DFT results

NaTaO2 (P21/m)
functional: r2SCAN
average volume per atom: 11.1 Å³/atom

AlSb7O19 (C2), ISPIN = 1
functional: r2SCAN
average volume per atom: 11.2 Å³/atom

barium copper tin selenide (Ba3Cu2Sn2Se8) (I-42d)
functional: HSE06
average volume per atom: 29.7 Å³/atom

lithium beryllium aluminum sulfide (LiBe2AlS4) (I-42m)
functional: r2SCAN
average volume per atom: 16.8 Å³/atom

intermetallic MnHg2In4Pb2 (P2/m)
functional: r2SCAN
average volume per atom: 26.4 Å³/atom

copper manganese telluride (CuMn2Te3) (Imm2)
functional: r2SCAN
average volume per atom: 29.0 Å³/atom

CuReO4 (copper(I) perrhenate) (I-4)
functional: r2SCAN+U
average volume per atom: 22.6 Å³/atom

AgAuSiSe3 (P2_1/c)
functional: r2SCAN+rVV10
average volume per atom: 26.1 Å³/atom

KGeNbO5 (P-1)
functional: r2SCAN+rVV10
average volume per atom: 13.2 Å³/atom

lithium magnesium aluminum oxide (LiMgAlO3) (Imm2)
functional: r2SCAN
average volume per atom: 8.3 Å³/atom

intermetallic PdBe2 (Fd-3m)
functional: LDA
average volume per atom: 9.6 Å³/atom

potassium vanadium tungsten oxide (KVWO6) (Pna2_1)
functional: r2SCAN
average volume per atom: 15.0 Å³/atom

Ca4GeSe5 (I4)
functional: r2SCAN+rVV10
average volume per atom: 25.4 Å³/atom

ZnIn2SnAs4 (I-4)
functional: rev-vdW-DF2
average volume per atom: 27.3 Å³/atom

bismuth indium oxide (Bi2InO5) (Pnma)
functional: r2SCAN
average volume per atom: 14.8 Å³/atom

Ba3MnO4(PO4) (R3m)
functional: HSE06
average volume per atom: 15.2 Å³/atom

scandium zirconium niobium nitride (Sc3ZrNb2N6) (Cmcm)
functional: PBEsol
average volume per atom: 10.9 Å³/atom

Li2HgSiSe4 (Pmn2_1)
functional: r2SCAN+rVV10
average volume per atom: 23.7 Å³/atom

NaAsTe2 (I4_1md)
functional: r2SCAN
average volume per atom: 29.4 Å³/atom

cesium thallium titanium oxide (Cs4Tl2Ti2O7) (P2_1/c)
functional: r2SCAN
average volume per atom: 25.3 Å³/atom

erbium ruthenium silicide (ErRu2Si2) (I4/mmm)
functional: r2SCAN
average volume per atom: 16.3 Å³/atom
experiment: volume = 15.91 Å³/atom (diffraction)

magnesium silicide (Mg5Si3) (I4/mcm)
functional: PBEsol
average volume per atom: 19.2 Å³/atom

intermetallic LuPd2Ag2 (Cmmm)
functional: r2SCAN
average volume per atom: 17.3 Å³/atom

sodium gallium antimonide (NaGaSb4) (C2)
functional: r2SCAN+rVV10
average volume per atom: 30.0 Å³/atom

MnNb2O6 (manganese niobate) (Pbcn)
functional: r2SCAN+U
average volume per atom: 11.8 Å³/atom
experiment: volume = 11.73 Å³/atom (diffraction)

Ti2NbCN2 (P6_3mc)
functional: r2SCAN
average volume per atom: 10.1 Å³/atom

In2Te4S (P-1)
functional: r2SCAN+rVV10
average volume per atom: 33.0 Å³/atom

potassium magnesium niobium oxide (K2MgNb4O8) (R-3m)
functional: HSE06
average volume per atom: 12.2 Å³/atom

La2Cu3Ga5 (P4mm)
functional: r2SCAN
average volume per atom: 18.7 Å³/atom

2H-molybdenum diselenide
functional: r2SCAN+D4
average volume per atom: 21.1 Å³/atom

LaP (lanthanum phosphide) (Pm-3m)
functional: r2SCAN
average volume per atom: 24.3 Å³/atom
experiment: LaP (Fm-3m): volume = 27.34 Å³/atom (diffraction)

GaTeBr (Pmn2_1)
functional: HSE06+D3
average volume per atom: 30.7 Å³/atom